DFT results

Task: estimate the MACE-MPA-0 (machine-learned potential) result for VCrPt6 [P4/mmm].
Answer: volume per atom 15.1 Å^3/atom

Q: What does PET-OMAD-S (machine-learned potential) give for Pd7Al [I4/mmm]?
A: The volume per atom is 14.4 Å^3/atom.

Task: estimate the rVV10 result for C4H8N2O2Se [P-1] (-3% uniaxial strain along [010]).
Answer: volume per atom 9.5 Å^3/atom

Task: estimate the MACE-MPA-0 (machine-learned potential) result for Fe5Pt2PdNi2 [P4/mmm].
Answer: volume per atom 13.1 Å^3/atom

Task: estimate the SCAN+rVV10 result for C12H16Cl2AgN4O8 [P-1].
Answer: volume per atom 9.4 Å^3/atom

Q: What does r²SCAN give for ZnAs2 [I4122]?
A: The volume per atom is 21.5 Å^3/atom.
Experiment gives ZnAs2 (P21/c) a volume of 23.29 Å³/atom (diffraction).

Task: estimate the GGA-PBEsol result for K2PdS2 [Pbam].
Answer: volume per atom 23.9 Å^3/atom

Q: What does r²SCAN give for C15 TaCo2 [Fd-3m]?
A: The volume per atom is 12.8 Å^3/atom.
In the lab, TaCo2 (Fd-3m) shows a volume of 12.59 Å³/atom (diffraction).

Q: What does r²SCAN give for CdGeAs2 (cadmium germanium diarsenide) [Ama2]?
A: The volume per atom is 25.7 Å^3/atom.

Task: estimate the r²SCAN result for Mg2CuO2Cl2 [I4/mmm].
Answer: volume per atom 15.5 Å^3/atom

Task: estimate the GGA-PBEsol result for TiAu4 [Pnma] (-0.75% biaxial strain in the (001) plane).
Answer: volume per atom 16.4 Å^3/atom

Task: estimate the GGA-PBEsol result for AuSi4Sb2 [C2/m] (-1% biaxial strain in the (001) plane).
Answer: volume per atom 20.9 Å^3/atom